formula; space group; case; measured; theory; remark; result
hexagonal Nb₄MnS₈; P6₃/mmc, hexagonal; -; volume = 18.39 Å³/atom (diffraction); MACE-MPA-0 (machine-learned potential); not the ground state; cell volume per atom 18.4 Å^3/atom
Ga2SbAs; P3m1; P3m1 order with 25% unlike pairs; -; DFT (PBEsol); -; cell volume per atom 25.6 Å^3/atom
orthorhombic In₃N₂As; Imm2, orthorhombic; -; -; DFT (PBEsol); -; density of electronic states g(E) within roughly 0.2 eV on either side of the Fermi level 0.102 states/eV per atom
monoclinic SnSi₆Ge₇; C2, monoclinic; -; -; HSE06 hybrid DFT; -; calculated band gap 1.08 eV
rhombohedral CdCo₂SnO₆; R3, rhombohedral; same cell size and shape as CdTi₂SnO₆; -; DFT (PBEsol); -; net spin moment 0.40 μB/atom
SbNi3O6; R3; -; -; PBE+U; -; largest single-site spin moment (m_max) 1.770 Bohr magnetons
hcp Co; -; -; density = 8.9 g/cm³ (α, hcp, 293 K), a = 2.507, c = 4.072 Å (hcp, 298 K); DFT (PBE); -; "theoretical density 9.030 g/cm^3; mean nearest-neighbour (NN) spacing 2.475 Å; unit cell dimension a 2.493 Å; lattice parameter c 4.028 Å; average distance from the Co site to its 12 nearest neighbors 2.484 Å"
MoTe₂; -; two-dimensional (2D) nanosheet, uniaxial ΔL/L0 = -1.6% along the in-plane direction orthogonal to a shortest lattice vector; -; r2SCAN meta-GGA; -; "strain energy per atom 2.684 meV per atom; uniaxial stress as force per unit width (positive for tension) -1.369 N/m"
monoclinic Cu₂BiS₃; P2₁/c, monoclinic; -; -; DFT (PBEsol); -; E_f -0.23 eV atom⁻¹
monoclinic WZr₃Si₂Ge₂; Pm, monoclinic; -; -; SevenNet-0 (machine-learned potential); -; E_f -0.62 eV atom⁻¹
monoclinic Zn₂Ge₂AsP₃; C2, monoclinic; -; -; SCAN; -; mh* (harmonic average over directions) 0.203 m_0
calcite-type ScBO₃; -; biaxially strained by +3.6% in the (0001) plane; unstrained ScBO3 (R-3c): volume = 9.93 Å³/atom (diffraction); DFT (PBE); -; cell volume per atom 10.6 Å^3/atom
InGa2AlSb4; Cm; -; -; SevenNet-0 (machine-learned potential); -; bulk modulus K 40 GPa
HgP2Cr2O8; Fddd; -; -; PBE+U; -; E_f -2.23 eV atom⁻¹
monoclinic ScInN₂; C2/m, monoclinic; biaxially strained by -0.5% in the (001) plane; -; DFT (PBEsol); -; electron band mass 0.43 m_0
ScAuSi; P-6m2; -0.5% biaxial strain in the (0001) plane; -; DFT (PBEsol); -; "strain energy per atom 0.883 meV per atom; avg. in-plane stress (+ = tension) -1.597 GPa"